With PET-OMAD-S (machine-learned potential), we obtain for Ca6PtAg (Amm2) a formation energy per atom of -0.4 eV atom⁻¹.
Calculations on AlB2N2P (I-4m2) with PBEsol yield a formation energy per atom of -0.6 eV atom⁻¹.
With PET-MAD-S 1.6 (machine-learned potential), we obtain for monoclinic K2NaInI4 (P2/m) a formation energy per atom of -1.5 eV atom⁻¹.
With PBEsol, we obtain for SrAgSb (P63/mmc) a formation energy per atom of -0.8 eV atom⁻¹.
With AM05, we obtain for Y2CoNiSe6 (R-3) a formation energy per atom of -1.0 eV atom⁻¹.
Calculations on cubic ScCu4Ga (F-43m) with HSE06 yield a formation energy per atom of -0.3 eV atom⁻¹.
With PET-OMAD-S (machine-learned potential), we obtain for monoclinic ordered Sn0.625Si0.375 (Cm) a formation energy per atom of 0.1 eV atom⁻¹.
Calculations on orthorhombic BeSnPAs (I212121) with LDA (remark: doubtful: it includes the strain energy of another functional's geometry) yield a formation energy per atom of -0.2 eV atom⁻¹.
With OFR2, we obtain for tetragonal YB2C2 (I4/mcm) a formation energy per atom of -0.5 eV atom⁻¹.
With r²SCAN, we obtain for orthorhombic MgPt3O6 (Cmmm) a formation energy per atom of -1.2 eV atom⁻¹.
Calculations on tetragonal YAu2 (I4/mmm) with r²SCAN yield a formation energy per atom of -0.9 eV atom⁻¹. As measured, it has a formation enthalpy of -253.8 kJ/mol (high-temperature direct synthesis calorimetry).
With r²SCAN, we obtain for monoclinic HfGeO4 (C2/m) a formation energy per atom of -2.7 eV atom⁻¹.
With PBEsol, we obtain for orthorhombic TiPt (Cmcm) a formation energy per atom of -0.9 eV atom⁻¹.
With LDA, we obtain for cubic Cd2Si (Fm-3m) a formation energy per atom of 0.2 eV atom⁻¹.
Calculations on rhombohedral CdScS2 (R-3m) with AM05 yield a formation energy per atom of -1.1 eV atom⁻¹.
Calculations on rhombohedral HgCd3SeTe3 (R3m) with r2SCAN+SOC (remark: doubtful: it includes the strain energy of another functional's geometry) yield a formation energy per atom of -0.5 eV atom⁻¹.
Calculations on Sb2Te2Se (P21/m) with PBEsol yield a formation energy per atom of -0.1 eV atom⁻¹.
With MS0, we obtain for hexagonal Mg3Sc3Zn2Al (P-62m) a formation energy per atom of -0.2 eV atom⁻¹.
Calculations on tetragonal MgCuAgHfTe4 (I-4) with PBEsol yield a formation energy per atom of -0.4 eV atom⁻¹.
With MS1, we obtain for TiP-type ZrAs (P63/mmc) (started as P63/mmc) a formation energy per atom of -1.2 eV atom⁻¹.
With r²SCAN, we obtain for Ag8Ge (I4/mmm) a formation energy per atom of 0.1 eV atom⁻¹.
Calculations on tetragonal CaSc2AlO (P4/mmm) with LAK yield a formation energy per atom of -1.4 eV atom⁻¹.
With r²SCAN, we obtain for RuIn2 (P4/mmm) a formation energy per atom of -0.2 eV atom⁻¹.
With PET-OMat-S (machine-learned potential), we obtain for tetragonal VTaNbC3 (P4mm) a formation energy per atom of -0.5 eV atom⁻¹.